Simulation summary

Compound; Symmetry; Case; observed; Functional; Remark; Polycrystalline longitudinal sound velocity [km s⁻¹]; S-wave velocity of the polycrystalline material [km s⁻¹]; Debye temperature derived from elastic moduli [K]
FeCoAl₂; Fm-3m; under 5 GPa pressure; -; PET-OMAD-S (machine-learned potential); -; 7.672; 4.455; 661.4
Sr₂LaFeO₆; Fm-3m; -; -; MACE-MPA-0 (machine-learned potential); not the ground state; 5.559; 2.694; 369.3
Be₃CdSe₂Te₂; Fmm2; -; -; SG4; -; 4.462; 2.465; 292.7
CoPt; Pmma; -; -; DFT-PBEsol; not the ground state; 4.684; 2.252; 321.1
SrAg₂GaSn; Imm2; -; -; DFT-PBEsol; -; 3.608; 1.803; 212.6
Hf₃ZrCN₃; Pm-3m; -; -; SevenNet-l3i5 (machine-learned potential); -; 6.120; 3.383; 489.8
Cd₂AgZn; Pm; -; -; DFT-PBEsol; -; 3.345; 1.307; 168.7
MgHf3As4; Pm-3m; -; -; MACE-MPA-0 (machine-learned potential); -; 4.638; 2.655; 324.1
Nb₂Pd₃Pt₃; C222; -; -; DFT-HSE06; -; 5.114; 2.637; 354.1
Ag₃PSe₄; P-43m; -; -; DFT-HSE06; -; 3.319; 1.440; 164.2
Sr2EuAl; P4mm; -; -; DFT-PBEsol; -; 3.070; 1.872; 184.3
Ba2SrCu3O6; C2/m; -; -; DFT-PBEsol; -; 5.588; 3.150; 431.5
Ga₂Al₃P₃Sb₂; Imm2; -; -; DFT-PBEsol; -; 5.550; 3.150; 364.5
Mg₄Zn₂S₄TeSe; Cm; -; -; DFT-PBEsol; -; 4.992; 2.417; 282.6
In₂GaAlSbAs₂P; Cm; -; -; DFT-PBEsol; -; 4.493; 2.490; 278.2
MoCu₄Al; Cmmm; -; -; DFT-PBEsol; -; 5.536; 2.721; 391.3
Mg₂LuAg; F-43m; -; -; PET-OMAD-S (machine-learned potential); -; 3.511; 1.736; 210.3
Pt₆SiGe₃; C2/m; -; -; DFT-PBEsol; -; 4.291; 1.963; 263.3
Sn₇Ge; Cm; -; -; PET-MAD-S 1.6 (machine-learned potential); -; 3.605; 2.003; 205.2
Ta₂Nb₂CN; Imm2; -; -; DFT-PBEsol; -; 5.412; 2.701; 378.1
Sn2MnTe4; C2/m; -; -; DFT-PBEsol; -; 2.806; 1.294; 141.4
Sc₄Si₃Ge; Cm; -; -; DFT-PBEsol; -; 7.186; 4.293; 541.1
Y4Se3S; Pm-3m; -; -; PET-OMAD-S (machine-learned potential); -; 4.611; 2.277; 270.5
NbCo₂Ni; P4/mmm; -; -; DFT-PBEsol; -; 6.661; 3.710; 542.2
Al₂AsSb; Pmn2₁; -; -; DFT-PBEsol; -; 5.139; 2.887; 323.6
sphalerite (ZnS); -; -; longitudinal speed of sound 5.31 km/s (sphalerite, mean value for mineral), transverse speed of sound 2.78 km/s (from the shear modulus and density), Debye temperature 310 K (sphalerite); Stillinger-Weber (force field); -; 5.136; 2.309; 286.8
Zr2PtSi2; Immm; -; -; DFT-PBEsol; -; 6.046; 3.470; 449.8
NbTaMo₄; Cmm2; -; -; DFT-PBEsol; -; 5.829; 2.988; 395.6
Nb₂CoPd₃; C2; -; -; DFT-PBEsol; -; 5.494; 2.658; 363.7
BeInAlSe₃S; P1; -; -; DFT-PBEsol; -; 4.299; 2.436; 284.3
Y₄ScInN₆; Pm; -; -; DFT-PBEsol; -; 7.215; 4.244; 587.4
Ti₆IrSb; Pm-3; -; -; DFT-HSE06; -; 5.532; 2.740; 359.9